formula; symmetry; case; theory; remark; result; experiment
Zr2Zn2GaAl; P-6m2, #187; -; PET-OMAD-S (machine-learned potential); -; lowest Γ-point phonon frequency excluding acoustic modes (imaginary reported as negative) 25.59 1/cm; -
Zr3N4; C2/m; -; DFT-r2SCAN; doubtful: two programs disagree under PBEsol; unit cell dimension a 10.70 angstrom; -
Heusler Co2MnGa; Fm-3m; +2% biaxial strain in the (111) plane; DFT-PBEsol; without LO-TO splitting; highest Γ-point phonon frequency 275 1/cm; Co2MnGa (Fm-3m): highest zone-centre phonon = 260 cm⁻¹ (film, room-temperature infrared reflectance and transmittance)
Li5NBr2; Immm, #71; shear strain of +2.25% between the [010] and [100] directions; DFT-r2SCAN; -; theoretical energy band gap 2.7 eV; -
AuIn2Sn2Sb; R-3m, #166; -; DFT-r2SCAN; -; "density of states within about 0.2 eV of the Fermi energy 0.383 states/eV per atom; ħω_p (directional average) 7.395 eV; basal-plane Drude plasma energy ħω_p 7.865 eV; intraband plasma energy for polarisation parallel to the c axis 6.350 eV; ρ_0λ averaged over transport directions 10.42 10⁻¹⁶ Ω m²; ab-plane ρ × λ 9.634 10⁻¹⁶ Ω m²"; -
CdAlPS; R3m, #160; -; DFT-PBEsol; -; formation enthalpy -0.6 eV atom⁻¹; -
Ti2CS; R3m, #160; same cell size and shape as Hf2CS; DFT-r2SCAN; -; avg. Fermi velocity v_F 2.668 10⁵ m/s; -
KAg2RhF6; R-3, #148; -; DFT-PBEsol; -; formation enthalpy -1.5 eV atom⁻¹; -
Na2GeBr2Cl2; Cmmm; -; PBE0; -; theoretical energy band gap 4.4 eV; -
Al2BiSe; R-3m, #166; -; DFT-HSE06; -; K_0 63 GPa; -
HfIn2Sn; I-4m2, #119; -; HISS; without LO-TO splitting; highest Γ-point phonon frequency 153 1/cm; -
body-centered cubic potassium metal; -; +2% biaxial strain in (001), no Poisson relaxation; HISS; -; theoretical energy band gap 0.0 eV; unstrained K (bcc, Im-3m): band gap = 0 eV (a metal, no gap)